Calculated properties

## NaMnPO5 (space group P-1)
mBJ results
largest spin moment on one atom: 2.395 μB

## CsK2MnSe4 (space group No. 121)
optB86b-vdW+U+SOC results
largest spin moment on one atom: 3.401 μB
largest orbital moment on one atom, in size: 0.027 μB

## Ga8RuU2 (space group No. 123)
r2SCAN results
remark: not the ground state; doubtful
largest spin moment on one atom: 2.278 μB

## O6RuSrTe (space group No. 149), -2.25% isotropic strain within the (0001) plane
HISS results
largest spin moment on one atom: 1.379 μB

## Cs4O4Rh (space group No. 12)
LDA results
largest spin moment on one atom: 1.448 μB

## MgMnSe2 (space group No. 115)
TPSSh results
largest spin moment on one atom: 4.431 μB

## thortveitite-type Mn2P2O7 (space group C2/m)
HSE06 results
largest spin moment on one atom: 4.623 μB

## CoNi7Si2 (space group I4/mmm)
PBEsol+SOC results
remark: not the ground state
largest spin moment on one atom: 1.823 μB
largest orbital moment on one atom, in size: 0.094 μB

## MoPt2S4Te2 (space group No. 12)
TASK results
largest spin moment on one atom: 1.846 μB

## Na2CdMnCl6 (space group R3)
vdW-DF-cx results
largest spin moment on one atom: 4.559 μB

## Cl6Cs2Np (space group No. 225)
r2SCAN results
largest spin moment on one atom: 2.860 μB

## MgV2S4 (space group Fd-3m), spins tetrahedral
LDA results
largest spin moment on one atom: 1.446 μB
energy relative to the parallel start: 1.811 meV per V atom

## Br3RbV (space group No. 194), +1.5% [1-100] uniaxial strain, lateral dimensions fixed
r2SCAN results
largest spin moment on one atom: 2.660 μB
energy relative to the unstrained cell: 0.565 meV/atom
uniaxial stress, positive in tension: 0.427 GPa
observed: unstrained Br3RbV (hexagonal, P63/mmc): ordered moment 1.5 μB (for V, extrapolated to 0 K)

## BiCa2MnO6 (space group No. 12), -0.8% strain applied along the [010] axis
HSE06 results
largest spin moment on one atom: 3.162 μB

## MoS2Se2V (space group No. 160), -2.4% isotropic strain within the (0001) plane
HSE06+D3(BJ) results
largest spin moment on one atom: 1.143 μB

## Br6CoPt (space group No. 12), ferromagnetic (010) sheets with alternating magnetization
rVV10 results
largest spin moment on one atom: 2.420 μB
energy relative to the ferromagnetic start: -9.32 meV per Co atom

## S3SeVW (space group No. 156), at p = 8 GPa
HISS results
largest spin moment on one atom: 1.149 μB

## lithium vanadium disulfide (space group No. 12)
HSE06 results
largest spin moment on one atom: 1.757 μB

## CrIr5 (space group No. 65), FM configuration
WC results
largest spin moment on one atom: 1.233 μB

## Cd4MnS4Se (space group No. 82), ferromagnetically ordered
HSE06 results
largest spin moment on one atom: 4.466 μB

## Na3NiO2 (space group No. 136), ferromagnetic (001) sheets with alternating magnetization
r2SCAN results
largest spin moment on one atom: 0.799 μB

## Co2Ga2Se5 (space group No. 164), at p = 1.5 GPa
HSE06+SOC results
largest spin moment on one atom: 1.371 μB
largest orbital moment on one atom, in size: 0.135 μB

## InMnRh2 (space group No. 123), 120° spiral spin structure
PBEsol results
largest spin moment on one atom: 3.576 μB
energy relative to the parallel start: 34.98 meV per Mn atom
density of states within about 0.4 eV of the Fermi level: 0.671 states/eV per atom

## CuMnO2 (space group P-1)
TPSSh results
largest spin moment on one atom: 3.686 μB
observed: ordered moment 3.03 μB (triclinic low-temperature crednerite (C-1 setting), for Mn, 4 K, neutron powder diffraction)